Simulation summary

DFT (r2SCAN) gives 1T-PdSe2 (P-3m1) (at 15 gigapascals) a cell volume per atom of 17.3 Å^3/atom. Experimentally, PdSe2 (Pbca) at ambient pressure has a volume of 21.20 Å³/atom (diffraction).

DFT (r2SCAN) predicts that CdIn2HfO6 (R3) has a cell volume per atom of 12.9 Å^3/atom.

DFT (LDA) gives ZnHg3Te4 (R3m) a cell volume per atom of 32.3 Å^3/atom.

hybrid DFT (HSE06) predicts that ZrTiAg (I4mm) (-1% uniaxial strain along [100]) has a cell volume per atom of 19.1 Å^3/atom.

DFT (LDA) gives Bi3O4Br (P4/mmm) a cell volume per atom of 17.2 Å^3/atom. Measurements on Bi3O4Br (Pnna) find a volume of 19.23 Å³/atom (diffraction).

GFN1-xTB (tight binding) predicts that In4NP2As (Pmm2) has a cell volume per atom of 24.1 Å^3/atom.

DFT (r2SCAN) predicts that K2CdSiS4 (C2) has a cell volume per atom of 26.3 Å^3/atom.

PBEsol+U predicts that SrNiF6 (R-3) has a cell volume per atom of 13.7 Å^3/atom. Experiment gives SrNiF6 (R-3m) a volume of 12.02 Å³/atom (diffraction).